HgAg₃ (Pm3̄m, #221) was studied in LDA, where its volume equals 17.0 Å³ per atom.

ZrSi₃O₈ (P3, #143) (+1.6% [0001] uniaxial strain) was studied in PBE, where its volume equals 19.3 Å³ per atom.

Cu₂InAlTe₄ (I4̄, #82) was studied in PBE+D3, where its volume equals 28.9 Å³ per atom.

Ru₂Ni₂CuAl₅ (P2/m, #10) (+2.4% [001] uniaxial strain) was studied in PBEsol, where its volume equals 12.7 Å³ per atom.

Al₂Ga₂NP₃ (R3m, #160) (P = 1.5 GPa) was studied in GFN1-xTB (tight binding), where its volume equals 19.4 Å³ per atom.

Mo₂SSe₃ (P3m1, #156) (+1.5% isotropic strain within the (0001) plane) was studied in PBE+D3(BJ), where its volume equals 19.6 Å³ per atom.

CuGaSn₂O₆ (R3, #146) was studied in MACE-MPA-0 (machine-learned potential), where its volume equals 11.8 Å³ per atom.

Within PET-OMat-S (machine-learned potential), GeSb₂S₂Te₂ (I4̄m2, #119) is found to have a volume of 27.1 Å³ per atom.

Experimentally, MgGd (Pm-3m) has a volume of 27.96 Å³/atom (diffraction). Within PBEsol, B2 MgGd (Pm3̄m, #221) is found to have a volume of 27.0 Å³ per atom.

Experimentally, InNbO4 (P2/c) has a volume of 11.96 Å³/atom (diffraction). InNbO4 (Cmmm) was studied in PBEsol, where its volume equals 12.3 Å³ per atom.

In experiments on unstrained Sc2O3 (Ia-3), the volume is 11.96 Å³/atom (diffraction). Within MACE-MPA-0 (machine-learned potential), B-type scandium sesquioxide (C2/m, #12) (+3% [001] uniaxial strain) is found to have a volume of 11.6 Å³ per atom.

Cu₂FeSe₃ (P6̄m2, #187) was studied in MACE-MPA-0 (machine-learned potential) (remark: not the ground state), where its volume equals 20.5 Å³ per atom.

Hf2Zr4CO5 (P3m1) was studied in PBEsol, where its volume equals 11.8 Å³ per atom.

Ge₂Sb₂Se₂Te₃ (Cm, #8) was studied in PBEsol, where its volume equals 28.4 Å³ per atom.

Nb₂AsP (Imm2, #44) (+0.8% isotropic strain within the (001) plane) was studied in vdW-DF-C09, where its volume equals 16.7 Å³ per atom.

Within PBEsol, HfZrO4 (P21/m) (-2% biaxial strain in the (001) plane) is found to have a volume of 10.7 Å³ per atom.